Calculated properties

TlAgTe (space group Pnma) by DFT-PBE -> volume 29 Å³ per atom [measured: volume = 27.63 Å³/atom (diffraction)]